Computed values

Compound & Symmetry & System & Theory & Result & measured \\
\hline
SOCl$_2$·H$_2$O & P2$_1$ & - & r2SCAN+D4 & formation energy -0.8 eV per atom & - \\
SrCaZn$_2$Pb$_2$ & P3m1 & - & r2SCAN & formation energy -0.5 eV per atom & - \\
Ca$_3$VN$_3$ & P6$_3$/m & - & r2SCAN+rVV10 & magnetic moment 0.0 μB per atom & - \\
Zr$_2$GeH & I4/mcm & - & r2SCAN & formation energy -0.8 eV per atom & - \\
V$_4$Os$_2$BeGa & Pm & - & r2SCAN & magnetic moment 0.0 μB per atom & - \\
HfO$_2$ & C2/m & temperature: 1600 & PET-MAD, by classical dynamics at 300 K & linear thermal expansion at 300 K in dynamics under a universal potential 4.1 10⁻⁶/K & - \\
AgCuO$_2$ & R3 & - & r2SCAN & volume 14 Å³ per atom & AgCuO2 (R-3m): volume 12.39 Å³/atom (diffraction) \\
CsLiSO$_4$ & P6$_3$ & - & r2SCAN0 & calculated band gap 8.4 eV & - \\